cuprite Cu₂O | DFT-LDA | G_Hill 3.36 GPa | polycrystalline Young's modulus (Hill) 10.01 GPa | elastic constant C11 157.6 GPa | elastic constant C12 142.3 GPa | elastic constant C44 1.80 GPa [experiment: shear modulus = 10.35 GPa (Cu2O type, Hill average from single-crystal elastic constants, ultrasonic pulse), Young's modulus = 30.12 GPa, C11 = 121 GPa (cuprite, simple cubic, quoted earlier experiment), C12 = 108.6 GPa (cuprite, 293 K), C44 = 12.1 GPa (pulse-echo)]